Computed values

IrCu (space group P63/mmc) by DFT-r2SCAN → calculated band gap 0.00 eV
orthorhombic magnesium hafnium titanium oxide (MgHfTiO5) (space group No. 38), -3.6% uniaxial strain along [001] by DFT-PBEsol → calculated band gap 3.09 eV
hexagonal molybdenum nitride (MoN) (space group No. 194), +2% biaxial strain in the (0001) plane by revPBE → calculated band gap 0.00 eV [experiment: unstrained MoN (P63mc): band gap 0 eV (a metal, no gap)]
Na3Ba3BiP2 (space group P-6), +1.8% shear strain between [0001] and [11-20] by HSE06@PBE → calculated band gap 1.11 eV